Computed values

Crystal & Space group & Case & Theory & Remark & Result & experiment \\
\hline
(010) Al$_5$Pd$_2$Ba surface & #71 & t$_{film}$ = 11.0 Å & r²SCAN+SOC & - & theoretical VBM–CBM gap 0.00 eV & - \\
Al$_2$In$_3$SbAs$_4$ & #8 & - & r2SCAN & - & reciprocal of the direction-averaged inverse hole effective mass 0.337 m0 & - \\
PdBaGe$_2$ & #166 & - & PBEsol & - & DOS near E$_F$ (about ±0.4 eV) 0.349 states/eV per atom & - \\
(001) TaHfSi surface & #139 & t$_{film}$ = 14.5 Å & r2SCAN & - & electron work function 3.25 eV & - \\
Pb2SSe & I41/amd & (110) surface, 4.2 Å film & HISS+SOC & - & theoretical E$_g$ (direct) 2.306 eV & bulk PbS0.5Se0.5 (alloy, Fm-3m): band gap = 0.33 eV (300 K) \\
NiRuSi & - & (001)-cut slab, ≈10-Å-thick layer with the outermost Ni substituted by Pd, indices in the ordered crystal's lattice basis & PBEsol & - & electron work function 4.70 eV & - \\
NiCo$_3$Ir & #160 & - & LDA & - & DOS near E$_F$ (about ±0.2 eV) 1.424 states/eV per atom; spin polarization ratio near the Fermi energy -31.91 %; maximum spin magnetic moment on a single atom 1.617 μB & - \\
Sr$_3$Li$_4$Si$_2$N$_6$ & #12 & neutral Li self-interstitial, pure-element reservoirs, 45-atom supercell & r²SCAN+rVV10 & doubtful: it includes the strain energy of another functional's geometry & E$_f$ 2.18 eV & - \\
Zn$_2$TiHf & #123 & Nb atom occupying a Ti lattice site, 1 out of 8 & PBEsol & - & theoretical occupied-unoccupied gap 0.000 eV & - \\
MgCd3Se4 & P3m1 & Cl substituting for Se (site 1 of 4), 1 in 16 & HSE06 & - & theoretical largest gap near E$_F$ 1.646 eV; theoretical occupied-unoccupied gap 0.000 eV & - \\
Pb$_2$Si$_3$Ge$_5$ & #44 & - & LDA & - & theoretical VBM–CBM gap 0.00 eV & - \\
Co$_3$Mg$_2$O$_8$ & #12 & - & PBEsol & - & magnetization M 0.23 μ_B/atom & - \\